| crystal | symmetry | system | expt. | theory | volume [Å³/atom] |
|---|---|---|---|---|---|
| cubic Cu<sub>4</sub>Br<sub>3</sub>Cl | P-43m | - | - | PET-OMAD-S (machine-learned potential) | 20.9 |
| half-Heusler LiCdP | - | - | - | optB88-vdW | 19.6 |
| zinc-blende AlP | F-43m | - | - | revPBE+D3 | 20.4 |
| rhombohedral InAlP<sub>2</sub> | R-3m | - | - | AM05 | 18.1 |
| epsilon-ZrH<sub>2</sub> | I4/mmm | -1.2% uniaxial deformation along [100] | unstrained ZrH2 (I4/mmm): volume 9.09 Å³/atom (diffraction) | PET-OMAD-S (machine-learned potential) | 8.9 |
| L12 ScPt<sub>3</sub> | Pm-3m | - | volume 15.50 Å³/atom (diffraction) | r²SCAN | 15.7 |
| tetragonal Ga<sub>2</sub>PN | P-4m2 | - | - | r²SCAN+D4 | 15.3 |
| oldhamite (CaS) | - | - | volume 23.03 Å³/atom (diffraction) | LDA | 21.5 |